Simulation summary

formula	symmetry	system	functional	atomic volume [Å³ per atom]	experiment
MgZnO2	R3m	+0.5% biaxial strain in the (0001) plane	rigid-ion Morse (force field)	11.9	-
VGeGa	Fdd2, orthorhombic	-	AM05	14.4	-
Sn3ZnO4	R3m	at 1 GPa	rev-vdW-DF2	16.7	-
RbNbSe3	Amm2	-	SevenNet-l3i5 (machine-learned potential)	28.6	-
TiCo	Pm-3m, cubic	-	DFT-PBEsol	12.7	-
tetragonal silver gallium sulfide	-	+1% (001) biaxial strain	PET-OMAD-S+D3(BJ) (machine-learned potential)	20.4	unstrained AgGaS2 (I-42d): volume = 21.15 Å³/atom (diffraction)
Au5Ag6In3	P3m1, trigonal	-	PET-OMat-S (machine-learned potential)	19.2	-
Hf2VTaSi4	Pmmm, orthorhombic	-	PET-MAD-S 1.6 (machine-learned potential)	15.9	-
Sb3NTe3	P-62m, hexagonal	-	DFT-PBE	31.6	-
Rb2Ge2Cl3I3	Pmmm	-	PET-OMat-S (machine-learned potential)	36.3	-
cubic SnTiO3	-	-	MACE-MPA-0 (machine-learned potential)	12.3	-
Li2Mg3As2Te	P4/mmm, tetragonal	-	PET-OMAD-S (machine-learned potential)	20.0	-
V2Bi2Al2O9	Pbam	-	PBE+U	13.6	-
CsSrWNbO6	F-43m, cubic	-	SevenNet-l3i5 (machine-learned potential)	14.1	-
Zr2GeSiO8	Cmmm, orthorhombic	-	SevenNet-l3i5 (machine-learned potential)	11.1	-
InAsAlN3	P21, monoclinic	-	DFT-PBE	13.7	-